Calculated properties

In the lab, SnF2 (P212121) shows a volume of 18.11 Å³/atom (diffraction). PBEsol predicts that gamma-SnF2 (P41212) has a cell volume per atom of 17.5 Å^3/atom.

PBE predicts that Ta2GaAl (Cmmm) has a ρ of 11.39 g/cm^3, a mean nearest-neighbour distance of 2.832 Å, an a of 5.665 Å, a lattice parameter b of 8.332 Å, a c lattice constant of 2.833 Å and a mean distance d_avg of the 12 nearest atoms from the Ta site of 2.871 Å.

In experiments on unstrained Mg2SiO4 (Pnma), the volume is 10.34 Å³/atom (diffraction). MACE-MPA-0 (machine-learned potential) gives dimagnesium silicate (P-3m1) (uniaxially strained by +2% along [0001]) a cell volume per atom of 10.9 Å^3/atom.

LDA gives WMo2 (P-3m1) (biaxially strained by +0.5% in the (0001) plane) a N(E) within ~0.2 eV of E_F of 0.575 states/eV per atom, an avg. Fermi velocity v_F of 7.549 10⁵ m/s, an elastic strain energy of 1.025 meV per atom and an average in-plane normal stress (+ tensile, − compressive) of 2.234 GPa.

SevenNet-0 (machine-learned potential) gives Li4Ag2ZnGe (R3m) (uniaxially strained by -0.75% along [0001]) an elastic strain energy of 0.183 meV per atom and a σ (uniaxial, tension positive) of -0.505 GPa.

PBEsol gives MoSb2 (Pnnm) a ρ of 8.240 g/cm^3, a mean nearest-neighbour distance of 2.692 Å, an a of 6.306 Å, a lattice parameter b of 6.852 Å, a c lattice constant of 3.167 Å and a mean distance d_avg of the 6 nearest atoms from the Mo site of 2.708 Å.

PBEsol gives Y2ScAlO6 (P4/mmm) an electron band mass of 0.48 m_0.

PBEsol predicts that SrTi2SnO6 (Fm-3m) (remark: without LO-TO splitting) has a highest optical phonon frequency at Γ of 823 1/cm.